{"formula": "Ta3Hf4", "sg": "I4/mmm", "xc": "HSE06 hybrid DFT", "volume per atom [Å³ per atom]": 20.7}
{"formula": "Fe2MnPd", "sg": "Fm-3m", "case": "10 GPa", "xc": "DFT (PBEsol)", "remark": "doubtful", "total magnetic moment per atom [μ_B/atom]": 1.86}
{"formula": "ScPd2Ga7", "sg": "I4/mmm", "xc": "SevenNet-0 (machine-learned potential)", "bulk elastic modulus [GPa]": 82}
{"formula": "PdAg", "sg": "Fd-3m", "xc": "r2SCAN meta-GGA", "volume per atom [Å³ per atom]": 16.0}
{"formula": "V2RhNi", "sg": "P4/mmm", "xc": "PET-OMat-S (machine-learned potential)", "formation energy from the elements [eV per atom]": -0.24}
{"formula": "AgGe2P3", "sg": "Imm2", "xc": "DFT-LDA", "electronic density of states near the Fermi level (within about 0.2 eV) [states/eV per atom]": 0.124, "modulus of rigidity (Hill average) [GPa]": 39.33, "polycrystalline Young's modulus (Hill) [GPa]": 101.9, "ν_VRH": 0.295, "longitudinal sound speed in the polycrystalline material [km/s]": 5.328, "transverse acoustic velocity vT in polycrystalline form [km/s]": 2.873}
{"formula": "Cs2NiIClBr2", "sg": "Pm", "case": "on the lattice of Cs2PtIClBr2", "xc": "RS-DDH", "calculated band gap Eg [eV]": 4.28}
{"formula": "corundum-type V2O3", "sg": "R-3c", "case": "9 GPa", "xc": "SCAN+rVV10", "calculated band gap Eg [eV]": 0.00, "experiment": "V2O3 (C2/c) at ambient pressure: band gap 0.6 eV (at an unstated temperature)"}
{"formula": "SnTa2TiO8", "sg": "P2/m", "case": "7.5 GPa", "xc": "DFT (PBEsol)", "volume per atom [Å³ per atom]": 11.3}
{"formula": "TaRu2Al5", "sg": "I4/mmm", "case": "6 GPa", "xc": "SCAN", "electronic density of states near the Fermi level (within about 0.2 eV) [states/eV per atom]": 0.596}
{"formula": "ZnSiP2", "sg": "Pna2_1", "xc": "r²SCANh", "photon energy at which the absorption coefficient reaches 10 μm⁻¹ [eV]": 3.455, "reflectance at 589 nm [%]": 27.54, "589 nm refractive index": 3.209, "imaginary refractive index (589 nm)": 0.000, "193 nm refractive index": 2.192, "imaginary refractive index (193 nm)": 2.840, "experiment": "ZnSiP2 (I-42d): refractive index 3.06 (at 900 nm, in the basal plane, 300 K)"}
{"formula": "SrWF6", "sg": "R-3m", "xc": "MACE-MPA-0 (machine-learned potential)", "remark": "without LO-TO splitting", "highest phonon wavenumber at q = 0 (without LO–TO splitting) [1/cm]": 591}
{"formula": "hexagonal SrNiO3", "sg": "P6_3/mmc", "case": "+2.4% isotropic strain within the (11-20) plane", "xc": "HSE06 hybrid DFT", "remark": "doubtful", "directional harmonic mean hole mass ⟨1/mh*⟩⁻¹ [m₀]": 1.890}
{"formula": "ordered GaTe0.25S0.75", "sg": "Pm", "case": "ordered, space group P1, 39% unlike pairs", "xc": "SevenNet-0+D3(BJ) (machine-learned potential)", "bulk elastic modulus [GPa]": 27}
{"formula": "NbNi2", "sg": "Immm", "xc": "DFT (PBEsol)", "volume per atom [Å³ per atom]": 12.6}
{"formula": "Cu4Si", "sg": "I4/m", "case": "uniaxial ε_[110] = +1%, ε⊥ = 0", "xc": "r2SCAN meta-GGA", "electronic density of states near the Fermi level (within about 0.2 eV) [states/eV per atom]": 0.245}